compound & space group & case & expt. & functional & remark & result \\
\hline
Si2CGe & P-4m2 & - & - & optB88-vdW & - & formation enthalpy 0.26 eV per atom \\
ZrTaC2 & P2/m & - & - & LDA & - & V/N 11.5 A^3/atom \\
Co2S3O8 & C2/c & - & - & PBE+U & - & largest atomic spin magnetic moment 2.740 Bohr magnetons \\
Ni4SiGe3 & Pm & - & - & PBEsol & - & density of states within about 0.2 eV of the Fermi energy 0.292 states/eV per atom \\
NaBS2 (sodium metathioborate) & R3m & - & - & SCAN & - & calculated minimum vertical band gap 0.874 eV \\
CoSbS (cobalt sulfoantimonide) & P213 & -2.4% (001) biaxial strain, out-of-plane dimension fixed & - & MACE-MPA-0+D3(BJ) (machine-learned potential) & - & energy difference ΔE with respect to the unstrained lattice 22.41 meV/atom; mean in-plane stress σ_∥ (positive = tensile) -9.827 GPa \\
Mg5Se4Te & Imm2 & - & - & PET-OMAD-S (machine-learned potential) & - & minimum optical phonon frequency ω_min at the Γ point (imaginary modes negative) 40.98 cm^-1 \\
ScInN2 & Fd-3m & - & - & LDA & doubtful: it includes the strain energy of another functional's geometry & energy difference ΔE with respect to the R-3m ordered configuration 4.115 meV/atom \\
Ba3ZrTi2O9 & P4mm & at p = 10 GPa & - & PBE0 & - & calculated minimum vertical band gap 4.125 eV \\
CuSbF2Cl2 & Pmn21 & - & - & PBEsol+D3(BJ) & - & CBM effective mass 0.62 m_0 \\
YSc3InN5 & R3m & (0001)-plane biaxial strain: +1.2% & - & PBEsol & - & V/N 12.3 A^3/atom \\
Ba2LaTaO6 & C2/m & - & - & PBEsol & - & lattice constant a 10.49 Å; cell length b 6.063 Å; c 6.148 Å; ρ 7.173 g/cm^3; mean nearest-neighbour (NN) spacing 2.178 Å; conventional unit cell angle β 125.1 deg \\
MgZnO2 & Pmn21 & -0.8% biaxial strain in the (001) plane & - & PBE & - & energy difference ΔE with respect to the unstrained lattice 1.102 meV/atom; mean in-plane stress σ_∥ (positive = tensile) -1.656 GPa \\
HgZnS2 & P63mc & at p = 4.5 GPa & - & HSE06@PBE & - & calculated minimum vertical band gap 1.498 eV \\
Ga2TeSe & P-6m2 & - & GaTe0.5Se0.5 (alloy, monoclinic, C2/m): band gap = 1.8 eV (nanostructure, photoluminescence) & HSE06@PBE & - & calculated electronic band gap 0.68 eV \\
Sr2SbVO6 & P4/mmm & - & - & PBEsol & - & V/N 12.6 A^3/atom \\
PdAs2 & C2/c & - & - & GW (G₀W₀@PBE) & - & calculated minimum vertical band gap 0.851 eV \\
VWCN & R3m & uniaxial [0001] strain of +2% & - & LAK & - & density of states within about 0.2 eV of the Fermi energy 0.401 states/eV per atom; Fermi-surface average of v_F 4.831 10⁵ m/s \\
ZrTi4N5 & Immm & at 3 GPa & - & PBEsol & - & lattice constant a 3.012 Å; cell length b 4.280 Å; c 15.11 Å; ρ 6.012 g/cm^3; mean nearest-neighbour (NN) spacing 2.102 Å; shortest Ti–neighbor distance in the first coordination shell 2.088 Å \\
Cu2AlSn & P-6m2 & in the Au2AlSn lattice & - & PBE & doubtful & density of states within about 0.2 eV of the Fermi energy 0.338 states/eV per atom \\
CuNi3 & Pm-3m & - & - & LDA & - & minimum optical phonon frequency ω_min at the Γ point (imaginary modes negative) 214.2 cm^-1 \\
Mg2ZnO3 & P-3m1 & +3% strain along [0001], no Poisson relaxation & - & GW (G₀W₀@PBE) & - & calculated electronic band gap 4.48 eV \\
Ge3Si3N8 & R-3m & (0001)-plane biaxial strain: +1% & - & SevenNet-0 (machine-learned potential) & - & energy difference ΔE with respect to the unstrained lattice 3.762 meV/atom; mean in-plane stress σ_∥ (positive = tensile) 6.305 GPa \\
InGaS3 & R3c & - & InGaS3 (P61): band gap = 2.73 eV (imaging spectroscopic ellipsometry) & PBEsol & doubtful: the gap is so narrow that the bands may be crossed or inverted & calculated electronic band gap 0.06 eV \\
NiO & Fm-3m & - & volume = 9.12 Å³/atom (diffraction) & r²SCAN & not the ground state; doubtful & V/N 9.2 A^3/atom \\
WSe2 & - & sheet & - & SCAN & - & ionization potential (IP) 5.30 eV \\
anatase-type ZrO2 & I41/amd & - & ZrO2 (phase not stated): formation enthalpy = -1100.6 kJ/mol (298 K) & PBE & - & formation enthalpy -3.43 eV per atom \\
SnGeO4 & P-3m1 & +2% (0001) biaxial strain, out-of-plane dimension fixed & - & HSE06 & - & calculated minimum vertical band gap 2.610 eV \\
Hf2Se3Te & P-3m1 & - & - & r²SCAN+D3(BJ) & - & V/N 26.3 A^3/atom \\
Lu2Zr2O7 pyrochlore & - & - & - & PBEsol & - & V/N 12.6 A^3/atom \\
TaW3 & Ama2 & - & - & PET-MAD-S 1.6 (machine-learned potential) & without LO-TO splitting & highest phonon wavenumber at q = 0 (without LO–TO splitting) 239 cm^-1 \\
CsKI2 & P-3m1 & - & - & PBE & - & V/N 53.2 A^3/atom \\